DFT results

C14 TaMn₂, biaxial ε_∥ = -1.6%, (0001) plane; CHGNet 0.3.0 (machine-learned potential) (remark: without LO-TO splitting); highest phonon wavenumber at q = 0 (without LO–TO splitting): 250 cm-1
CuZn₃O₄ [Cm, #8]; MACE-MPA-0 (machine-learned potential) (remark: without LO-TO splitting); highest phonon wavenumber at q = 0 (without LO–TO splitting): 496 cm-1
ordered Sn₀.₂₅Si₀.₇₅O₂ [Cmmm, #65]; PBEsol (remark: without LO-TO splitting); highest phonon wavenumber at q = 0 (without LO–TO splitting): 893 cm-1
InBN₂ [P3m1, #156]; PET-OMAD-S (machine-learned potential) (remark: without LO-TO splitting); highest phonon wavenumber at q = 0 (without LO–TO splitting): 1132 cm-1
CuPt-ordered GaP₀.₅As₀.₅ [R3m, #160]; GFN1-xTB (tight binding) (remark: without LO-TO splitting); highest phonon wavenumber at q = 0 (without LO–TO splitting): 303 cm-1
ZnSiN₂ [P3m1, #156]; PBE+D3(BJ) (remark: without LO-TO splitting); highest phonon wavenumber at q = 0 (without LO–TO splitting): 1009 cm-1
In2B2P3Sb [Amm2]; PET-OMat-S (machine-learned potential) (remark: doubtful: it relaxed to a cell whose proportions differ from the given one's by over 8%; without LO-TO splitting); highest phonon wavenumber at q = 0 (without LO–TO splitting): 659 cm-1
Nb₃ZrC₂ [Cm, #8]; PET-OMat-S (machine-learned potential) (remark: without LO-TO splitting); highest phonon wavenumber at q = 0 (without LO–TO splitting): 620 cm-1
GeGa₂Te₄ [I-4m2, #119]; SevenNet-0 (machine-learned potential) (remark: without LO-TO splitting); highest phonon wavenumber at q = 0 (without LO–TO splitting): 144 cm-1
HfMoCN [R3m]; MACE-MPA-0 (machine-learned potential) (remark: without LO-TO splitting); highest phonon wavenumber at q = 0 (without LO–TO splitting): 494 cm-1
CoNiAl₂ [Imm2, #44]; EAM (force field) (remark: without LO-TO splitting); highest phonon wavenumber at q = 0 (without LO–TO splitting): 330 cm-1
V₃As₂Se₃ [P-62m, #189]; SevenNet-0 (machine-learned potential) (remark: without LO-TO splitting); highest phonon wavenumber at q = 0 (without LO–TO splitting): 256 cm-1
ordered InTe₀.₅Se₀.₅ [P4/mmm, #123]; MACE-MPA-0 (machine-learned potential) (remark: without LO-TO splitting); highest phonon wavenumber at q = 0 (without LO–TO splitting): 83 cm-1
NaLaRuTaO6 [F-43m]; CHGNet 0.3.0 (machine-learned potential) (remark: without LO-TO splitting); highest phonon wavenumber at q = 0 (without LO–TO splitting): 852 cm-1
Cr₄MoN₅ [R-3m, #166]; MACE-MPA-0 (machine-learned potential) (remark: without LO-TO splitting); highest phonon wavenumber at q = 0 (without LO–TO splitting): 460 cm-1
ordered Ge₁.₅Si₁.₅N₄ [P-6, #174]; PBE (remark: without LO-TO splitting); highest phonon wavenumber at q = 0 (without LO–TO splitting): 958 cm-1
ZrO₂ [P4₂/nmc, #137], -1.2% strain applied along the [001] axis; PBEsol (remark: without LO-TO splitting); highest phonon wavenumber at q = 0 (without LO–TO splitting): 655 cm-1; vs observed: unstrained ZrO2 (tetragonal, P42/nmc): highest zone-centre phonon 648 cm⁻¹ (powder, Raman spectroscopy)
InF₃ [R-3c, #167]; AM05 (remark: without LO-TO splitting); highest phonon wavenumber at q = 0 (without LO–TO splitting): 561 cm-1
PbCdTe₂ [R-3m, #166]; PET-OMAD-S (machine-learned potential) (remark: without LO-TO splitting); highest phonon wavenumber at q = 0 (without LO–TO splitting): 122 cm-1
NaLiTe [P4/nmm]; PET-OMAD-S (machine-learned potential) (remark: without LO-TO splitting); highest phonon wavenumber at q = 0 (without LO–TO splitting): 354 cm-1
CuTaO₃ [Cmcm, #63]; MACE-MPA-0 (machine-learned potential) (remark: without LO-TO splitting); highest phonon wavenumber at q = 0 (without LO–TO splitting): 781 cm-1
AuGaBi2 [P4/mmm]; MACE-MPA-0 (machine-learned potential) (remark: without LO-TO splitting); highest phonon wavenumber at q = 0 (without LO–TO splitting): 87 cm-1
Mg₂AlVO₆ [Cc, #9]; PET-OMat-S (machine-learned potential) (remark: without LO-TO splitting); highest phonon wavenumber at q = 0 (without LO–TO splitting): 904 cm-1
ordered Mg₀.₅Zn₀.₅O [P-4m2, #115]; PBEsol (remark: without LO-TO splitting); highest phonon wavenumber at q = 0 (without LO–TO splitting): 531 cm-1